We ran PBE on scrutinyite-type SnO$_2$ and found that its ρ$_{calc}$ is 6.763 g/cm3, its mean nearest-neighbour (NN) spacing is 2.064 Å, its cell length a is 4.789 Å, its lattice parameter b is 5.825 Å, its c is 5.306 Å and its mean Sn-site bond distance (CN = 7) is 2.265 Å. Experiment gives SnO2 (Pbcn) a = 4.714, b = 5.727, c = 5.214 Å (powder, X-ray diffraction, on the paper's own axes). Experiment gives SnO2 (tetragonal, P42/mnm) a density of 6950 kg/m³ (293 K).